{"formula": "Ge4S2SeTe", "sg": "C2/m", "xc": "r²SCAN", "density [g/cm³]": 5.309, "mean distance to the nearest neighbour [Å]": 2.724, "lattice constant a [Å]": 13.13, "lattice constant b [Å]": 3.964, "lattice constant c [Å]": 6.840, "β of the conventional cell [°]": 99.65}
{"formula": "tetragonal Au2SbBi", "sg": "P4/mmm", "xc": "LDA", "volume [Å³/atom]": 22.4}
{"formula": "HgZnSeTe", "sg": "R3m", "case": "+2% uniaxial strain along [11-20]", "xc": "GGA-PBEsol", "remark": "doubtful: it includes the strain energy of another functional's geometry", "energy relative to the unstrained cell [meV/atom]": 5.293}
{"formula": "rhombohedral AlYSc3N5", "sg": "R3m", "xc": "WC", "remark": "doubtful: the gap is so narrow that the bands may be crossed or inverted", "calculated smallest direct gap [eV]": 1.053}
{"formula": "orthorhombic ordered In0.5Al0.5P0.5As0.5", "sg": "Pmm2", "case": "+0.5% [001] uniaxial strain", "xc": "GGA-PBEsol", "volume [Å³/atom]": 24.1}
{"formula": "BN", "case": "sheet, -0.75% biaxial strain in its plane", "xc": "GGA-PBEsol", "ionization potential [eV]": 5.86}
{"formula": "orthorhombic ClF3", "sg": "Cmc21", "xc": "WC", "remark": "doubtful", "electron effective mass [m_e]": 4.34}
{"formula": "TlI", "case": "freestanding sheet", "xc": "LAK", "ionization potential [eV]": 5.39}
{"formula": "cubic CaF2", "sg": "Fm-3m", "case": "+1% [001] uniaxial strain", "xc": "revPBE+D3(BJ)", "energy relative to the unstrained cell [meV/atom]": 0.593, "uniaxial stress, positive in tension [GPa]": 1.341}
{"formula": "hexagonal AlAgCo2", "sg": "P-6m2", "xc": "GGA-PBE", "lattice constant a [Å]": 2.713, "lattice constant c [Å]": 8.383, "density [g/cm³]": 7.854, "mean distance to the nearest neighbour [Å]": 2.528}
{"formula": "orthorhombic ordered W0.5Mo0.5S0.5Te1.5", "sg": "Imm2", "case": "(010) plane strained biaxially by -3%", "xc": "LDA", "volume [Å³/atom]": 21.8}
{"formula": "cubic ordered Sn0.5Si0.5O2", "sg": "F-43m", "xc": "r²SCAN", "volume [Å³/atom]": 22.3}
{"formula": "hexagonal Na2Te", "sg": "P63/mmc", "xc": "PBE+D4", "volume [Å³/atom]": 27.3, "lab value": "Na2Te (Fm-3m): volume 32.42 Å³/atom (diffraction)"}
{"formula": "orthorhombic InCuF4", "sg": "Cmmm", "xc": "SevenNet-l3i5 (machine-learned potential)", "lowest optical phonon at the zone centre (negative if imaginary) [cm⁻¹]": 45.78}
{"formula": "simple cubic As", "xc": "GGA-PBE", "volume [Å³/atom]": 20.4, "lab value": "As (R-3m): volume 21.53 Å³/atom (diffraction)"}
{"formula": "Fe3Co2Ni", "sg": "P4/mmm", "case": "+5.4% shear strain between [100] and [001]", "xc": "SCAN", "density of states within about 0.2 eV of the Fermi level [states/eV per atom]": 0.851, "spin polarisation near the Fermi level [%]": -67.44, "largest spin moment on one atom [μB]": 3.044}
{"formula": "monoclinic ordered In0.375Ga0.625Sb", "sg": "Pm", "xc": "PET-OMAD-S (machine-learned potential)", "bulk modulus [GPa]": 44}
{"formula": "cubic FeVSb", "case": "lattice fixed to that of NbFeSb", "xc": "MS2", "remark": "doubtful", "magnetic moment [μB/atom]": 0.00}
{"formula": "trigonal NbSiC2", "sg": "P3m1", "case": "(0001) plane strained biaxially by -0.8%", "xc": "PET-OMat-S (machine-learned potential)", "volume [Å³/atom]": 12.3}
{"formula": "cubic Fe4C", "sg": "Pm-3m", "case": "lattice fixed to that of V4C", "xc": "LAK", "magnetic moment [μB/atom]": 2.41}
{"formula": "cubic Bi2Zn3", "sg": "Pn-3m", "case": "1.5 GPa", "xc": "r²SCAN", "remark": "doubtful", "density of states within about 0.2 eV of the Fermi level [states/eV per atom]": 0.250}
{"formula": "tetragonal TlAgTe2", "sg": "I-4m2", "xc": "SevenNet-l3i5 (machine-learned potential)", "volume [Å³/atom]": 30.4, "lab value": "volume 29.23 Å³/atom (diffraction)"}
{"formula": "tetragonal Al2YLaO6", "sg": "I-42m", "xc": "GGA-PBEsol", "lattice constant a [Å]": 5.258, "lattice constant c [Å]": 7.538, "density [g/cm³]": 6.021, "mean distance to the nearest neighbour [Å]": 1.993, "shortest distance from O to its first shell of neighbours [Å]": 1.885, "longest distance from O to its first shell of neighbours [Å]": 1.899}
{"formula": "hexagonal MoMnN2", "sg": "P-6m2", "case": "lattice fixed to that of WMoN2", "xc": "PW91", "calculated band gap [eV]": 0.00}
{"formula": "monoclinic CoGe", "sg": "C2/m", "case": "+2.4% biaxial strain in the (001) plane", "xc": "LDA", "density of states within about 0.2 eV of the Fermi level [states/eV per atom]": 0.590, "mean in-plane stress, positive in tension [GPa]": 7.729}
{"formula": "PbSb2Te4", "case": "sheet", "xc": "LDA", "ionization potential [eV]": 5.24}
{"formula": "tetragonal GdMgGe2", "sg": "I41/amd", "xc": "PBE+U", "formation energy [eV/atom]": -0.46}
{"formula": "GaAl5As6", "sg": "Pmm2", "case": "+1.5% biaxial strain in the (001) plane", "xc": "GGA-PBE", "lattice constant a [Å]": 4.118, "lattice constant b [Å]": 12.36, "lattice constant c [Å]": 5.647, "density [g/cm³]": 3.780, "mean distance to the nearest neighbour [Å]": 2.495, "shortest distance from As to its first shell of neighbours [Å]": 2.493}
{"formula": "orthorhombic TiTaO4", "sg": "Cmmm", "xc": "GGA-PBEsol", "magnetic moment [μB/atom]": 0.10}
{"formula": "trigonal Al2NAs", "sg": "P3m1", "xc": "PET-OMat-S (machine-learned potential)", "remark": "doubtful: it includes the strain energy of another functional's geometry", "formation energy [eV/atom]": -0.41}
{"formula": "orthorhombic Mn2TiNaF10", "sg": "Fdd2", "xc": "PBE+U", "magnetic moment [μB/atom]": 0.64}
{"formula": "monoclinic ordered TiVSi1.5Ge0.5", "sg": "Pm", "case": "-2.4% [100] uniaxial strain", "xc": "PW91", "density of states within about 0.2 eV of the Fermi level [states/eV per atom]": 0.707}